First-principles data

Within r²SCAN+rVV10, Tl2IBr [P4/mmm, No. 123] is found to have a distance to the next valence band of 0.15 eV.
C22H32NiO4P2S4 [P-1] was studied in r²SCAN+rVV10 shifted to the HSE06 gap, where its refractive index at 589 nm (at 20° from a) equals 1.69, its refractive index at 589 nm (at 57° from c) equals 1.80 and its refractive index at 589 nm (at 25° from b) equals 1.85.
CrBrCl [Cm, No. 8] was studied in r²SCAN+U+rVV10, where its volume equals 25 Å³/atom.
Within r²SCAN+rVV10, Ni5SnTe2 [I4/mmm, No. 139] is found to have a reflectance (450 nm) of 52 %, a reflectance (550 nm) of 60 %, a reflectance (633 nm) of 64 % and a reflectance (650 nm) of 65 %.
Ti5S8 [Cm, No. 8] was studied in r²SCAN+rVV10, where its calculated band gap equals 0.0 eV.
La2SeF4 [R-3m, No. 166] was studied in r²SCAN, where its electrons per atom (filled shells, F 2p) equals 5.5 and its band centre from the valence band top (filled shells, F 2p) equals -4.83 eV.
Within r²SCAN shifted to the HSE06 gap, alpha-lithium nitride is found to have a refractive index at long wavelengths of 2.18, an electronic permittivity of 4.74, a refractive index at 589 nm of 2.46, a birefringence at long wavelengths of 0.039, a birefringence at 589 nm of 0.095 and an onset of direct absorption at 1 per μm of 2.25 eV. When it is measured, the refractive index is 2.12 (at 589 nm, only one index listed).
Within r²SCAN, perovskite PrRhO3 (remark: 4f levels left out) is found to have an energy above hull of 0.0 meV/atom and a density of 7.83 g/cm³.
Cs2TiO2S [Cmcm, No. 63] was studied in r²SCAN, where its electrons per atom (filled shells, Cs 5p) equals 5.9, its band centre from the valence band top (filled shells, Cs 5p) equals -7.68 eV, its electrons per atom (filled shells, Ti 3d) equals 2.2, its band centre from the valence band top (filled shells, Ti 3d) equals -2.60 eV, its electrons per atom (filled shells, O 2p) equals 5.0 and its band centre from the valence band top (filled shells, O 2p) equals -2.25 eV.
CsScP2Se7 [C2] was studied in r²SCAN+rVV10, where its hole mass (at 22° from [10−1]) equals 1.6 m_e, its hole mass (along b) equals 2.9 m_e and its hole mass (at 6° from [101]) equals 3.4 m_e.
Within r²SCAN+rVV10, Cs3Cu3As2 [R-3m, No. 166] is found to have a nearest neighbours (Cu–As) of 2.32 Å, a nearest neighbours (Cs–As) of 3.63 Å and a nearest neighbours (Cs–Cu) of 3.64 Å.
BeSiAsP [Cc, No. 9] was studied in r²SCAN, where its electron density of states mass equals 1.2 m_e, its effective density of conduction states at 300 K equals 3.3e+19 per cm³, its distance to the next conduction band equals 0.00 eV, its hole mass equals 0.41 m_e, its hole density of states mass equals 0.90 m_e and its effective density of valence states at 300 K equals 2.1e+19 per cm³.
Within r²SCAN+rVV10, SrAgSb [P63/mmc] is found to have a shear modulus of 32.2 GPa, a Young's modulus of 79.4 GPa, a Poisson ratio of 0.23, a density of 6.27 g/cm³, a hydrostatic bulk modulus of 45.4 GPa and a universal anisotropy index of 0.50.
Sn-119 Mossbauer data on Sr2Ir3PdSn4 [P-4m2, No. 115] was studied in r²SCAN, where its mean isomer shift against CaSnO3 or SnO2 equals 1.64 mm/s.
Within r²SCAN, Fe2AlB2 [P4/mbm, No. 127] is found to have a log moment slope with log volume of 0.61 and a hydrostatic bulk modulus of 254 GPa. In experiments on Fe2AlB2 (Cmmm), the bulk modulus is 162.4 GPa (298 K, mechanical resonance).
Ag3HBr4 [P21, No. 4] was studied in r²SCAN+rVV10 shifted to the HSE06 gap, where its calculated onset above band gap equals 0.45 eV, its onset of direct absorption at 10 per μm equals 4.06 eV, its direct absorption at 589 nm equals 0.00 per μm and its efficiency of an ideal solar cell 0.5 μm thick by direct absorption equals 7.5 %.
Rb2BaOsO6 [R-3, No. 148] was studied in r²SCAN, where its mean electron mass equals 0.94 m_e.
Nb5Sn [Cmmm, No. 65] was studied in r²SCAN, where its permittivity at 633 nm (ε1) equals -3.7 and its permittivity at 633 nm (ε2) equals 26.
Within r²SCAN+U, CsK2UF6 [R3, No. 146] is found to have a volume of 22 Å³/atom.
Ca2ZnSnF8 [P2/m, No. 10] was studied in r²SCAN, where its distance to the next valence band equals 2.39 eV.
ZrFe [Pm-3m, No. 221] was studied in r²SCAN, where its wavelength (dip in reflectance) equals 470 nm and its reflectance (dip in reflectance) equals 51 %.
Within r²SCAN, Cr5Se6S2 [P-3m1, No. 164] is found to have a shear modulus of 37.0 GPa, a Young's modulus of 91.2 GPa, a Poisson ratio of 0.23, a density of 5.13 g/cm³, a hydrostatic bulk modulus of 54.6 GPa and a universal anisotropy index of 0.32.
Within r²SCAN, Ba(OH)F [Pmn21, No. 31] is found to have a quadrupole coupling size (O) of 7.50 MHz, a highest NQR line (O) of 2.25 MHz, a field gradient Vzz (H) of 4.07 ×10²¹ V/m², a field gradient's asymmetry (H) of 0.02, a quadrupole coupling size (H) of 0.282 MHz and a highest NQR line (H) of 0.212 MHz.
Within r²SCAN shifted to the HSE06 gap, RbNbSi3O9 [P-6c2, No. 188] is found to have a refractive index at 589 nm (across c) of 1.70 and a refractive index at 589 nm (along c) of 1.75.
Li4ScUO6 [C2, No. 5] was studied in r²SCAN+U, where its electrons per atom (filled shells, Sc 3d) equals 1.2, its band centre from the valence band top (filled shells, Sc 3d) equals -3.63 eV, its electrons per atom (filled shells, U 6d) equals 1.7, its band centre from the valence band top (filled shells, U 6d) equals -4.36 eV, its electrons per atom (filled shells, U 5f) equals 2.6 and its band centre from the valence band top (filled shells, U 5f) equals -1.73 eV.
Within r²SCAN, ErPd2Si [Pnma, No. 62] is found to have a volume of 17 Å³/atom.
Within r²SCAN, Sc4C2SbSe [P-6m2, No. 187] is found to have a mean Bader charge (Sc) of 1.70 e, a mean Bader charge (C) of -2.22 e, a mean Bader charge (Sb) of -1.06 e and a mean Bader charge (Se) of -1.32 e.
Within r²SCAN shifted to the HSE06 gap, Nb4Rh5Bi5 [I-4, No. 82] is found to have a calculated onset above band gap of 0.45 eV, an onset of direct absorption at 10 per μm of 1.81 eV, a direct absorption at 589 nm of 40 per μm and an efficiency of an ideal solar cell 0.5 μm thick by direct absorption of 19.8 %.
Within r²SCAN, CuSn2SeS3 [R-3m, No. 166] is found to have a plasma frequency of 3.10 eV, a rms Fermi velocity of 4.54 ×10⁵ m/s, a resistivity times mean free path of 24.4 ×10⁻¹⁶ Ω m², a lowest plasma frequency of 2.81 eV, a highest plasma frequency of 3.23 eV and a resistivity times mean free path along best axis of 22.4 ×10⁻¹⁶ Ω m².
Cs3Ca2US6 [C2/m, No. 12] was studied in r²SCAN+rVV10, where its mean Bader basin volume (Cs) equals 35.5 Å³, its mean Bader basin volume (Ca) equals 13.7 Å³, its mean Bader basin volume (U) equals 18.5 Å³ and its mean Bader basin volume (S) equals 32.9 Å³.
Sr3(AsO4)2 [P21/c] was studied in r²SCAN, where its electron mass (along b) equals 0.47 m_e, its electron mass (at 14° from c) equals 0.49 m_e and its electron mass (at 14° from the normal to the bc plane) equals 0.50 m_e.
BaMg5Cu2 [Immm, No. 71] was studied in r²SCAN, where its resistivity times mean free path along worst axis equals 16.0 ×10⁻¹⁶ Ω m².